| formula | space group | method | result | observed |
|---|---|---|---|---|
| Mg$_2$MoO$_6$V | P2$_1$/c, monoclinic | r2SCAN | theoretical smallest direct gap 0.20 eV | - |
| Cs3NiO2(O2) | P-1 | r2SCAN+U | theoretical smallest direct gap 0.09 eV | - |
| Al2TeS2 | Cc | HSEsol | theoretical smallest direct gap 2.35 eV; crystallographic density D$_x$ 3.33 g cm⁻³; formation energy ΔE$_{cp}$ relative to the most competing phases 74 meV atom⁻¹ | - |
| Bi2TeSe2 | P3m1 | HSE06 | theoretical smallest direct gap 0.93 eV | Bi2TeSe2 (alloy, R-3m): band gap 0.25 eV (ARPES at 10-80 K) |
| Ag$_2$BaS$_5$Sc$_2$ | P4/mmm, tetragonal | HSE06 | theoretical smallest direct gap 0.21 eV | - |
| BaO$_4$Te | C2/c, monoclinic | r2SCAN | theoretical smallest direct gap 3.08 eV | - |
| FeO$_6$RaSi$_2$ | P4/mmm, tetragonal | r2SCAN+U | theoretical smallest direct gap 2.81 eV | - |
| CsAsTeO6 | P312 | HSE06 | theoretical smallest direct gap 5.17 eV | - |